Calculated properties

| Crystal | Symmetry | Case | observed | Method | Remark | Volume [Å³/atom] |
|---|---|---|---|---|---|---|
| orthorhombic TaNbRu$_{2}$Co$_{2}$ | Imm2 | - | - | r2SCAN+rVV10 | - | 14 |
| tetragonal Ca$_{3}$Ag$_{2}$Ga | P4/mmm | -1% biaxial strain parallel to (100) | - | DFT-HSE06 | - | 26 |
| Co3Sn2S2 | R-3m | -1% biaxial strain in the (10-10) plane | unstrained Co3Sn2S2 (R-3m): volume 15.54 Å³/atom (diffraction) | DFT-PBEsol | - | 15 |
| cubic VCo$_{2}$Ge | Fm-3m | - | - | DFT-r2SCAN | - | 12 |
| orthorhombic Pb$_{4}$O$_{2}$TeSe | Amm2 | - | - | DFT-r2SCAN | - | 26 |
| OsS2 | Pnnm | - | OsS2 (Pa-3): volume 14.79 Å³/atom (diffraction) | DFT-r2SCAN | - | 16 |
| PbHg4S5 | I4/mmm | at 1 GPa | - | PET-OMat-S (machine-learned potential) | - | 22 |
| cubic HfO$_{2}$ | - | - | volume 11.15 Å³/atom (diffraction) | r2SCAN-L | - | 11 |
| triclinic BSeS | P-1 | - | - | r2SCAN+D3(BJ) | - | 23 |
| monoclinic Sc$_{6}$TeO$_{4}$ | C2/m | - | - | HISS | - | 15 |
| Sc3Mn2Ag | P4/mmm | - | - | DFT-HSE06 | doubtful: it relaxed to a cell whose proportions differ from the given one's by over 8% | 21 |
| monoclinic BaNaBiTe$_{3}$ | P2$_{1}$/m | - | - | DFT-PBEsol | - | 34 |
| trigonal In$_{3}$AlNAs$_{3}$ | P3m1 | -1.2% biaxial strain parallel to (0001) | - | PET-OMat-S (machine-learned potential) | - | 24 |
| rhombohedral Sc$_{5}$CuSe$_{6}$S$_{2}$ | R3m | - | - | DFT-PBEsol | - | 23 |
| Rh3Ni3Ru2Al8 | P4/mmm | P4/mmm order with 83% unlike pairs | - | PET-OMat-S (machine-learned potential) | - | 13 |
| orthorhombic Pt$_{2}$CoPdNi$_{4}$Si$_{4}$ | Amm2 | +0.5% biaxial strain parallel to (001) | - | SOGGA11 | - | 13 |
| rhombohedral Pd$_{3}$Te$_{8}$ | R-3 | - | - | MS0 | - | 24 |
| monoclinic VNbCN | C2/m | at 12 GPa | - | DFT-r2SCAN | - | 10 |
| tetragonal Ni$_{4}$Rh$_{5}$Zn | P4/mmm | - | - | MACE-MPA-0 (machine-learned potential) | - | 13 |
| hexagonal ZrSiC$_{2}$ | P6$_{3}$mc | - | - | SCAN | - | 13 |
| AlAsSSe3 | P1 | - | - | PET-MAD-S 1.6 (machine-learned potential) | - | 27 |
| trigonal Mn₄WNb | P3̄m1 | +1% biaxial strain in the (0001) plane | - | r2SCAN+SOC | - | 13 |
| trigonal Sr$_{2}$Ni$_{3}$ | P-3m1 | - | - | AM05 | - | 24 |
| Sr2AgAuBi2 | P-4m2 | -1% uniaxial strain along [100] | - | DFT-PBEsol | - | 29 |
| tetragonal CaCoGe | P4/nmm | at 6 GPa | - | SevenNet-l3i5 (machine-learned potential) | - | 18 |
| rhombohedral Ta$_{2}$Cr$_{3}$Ru | R-3m | - | - | MACE-MPA-0 (machine-learned potential) | - | 14 |
| rhombohedral CdHg$_{2}$Zn$_{2}$Se$_{5}$ | R3m | ordered R3m structure with 12% unlike-atom pairs | - | Stillinger-Weber (force field) | - | 26 |
| tetragonal CaWO$_{4}$ | - | - | volume 13.03 Å³/atom (diffraction) | DFT-PBEsol | - | 13 |
| Ta3Nb4C2N5 | R3m | at 4 GPa | - | MACE-MPA-0 (machine-learned potential) | - | 11 |
| rhombohedral SnGeSeTe | R3m | - | - | r2SCAN+rVV10 | - | 27 |
| In3GaNAs3 | R3m | at 4 GPa | - | GFN1-xTB (tight binding) | - | 22 |
| tetragonal Hg$_{2}$SSe | I4$_{1}$/amd | - | - | DFT-r2SCAN | - | 22 |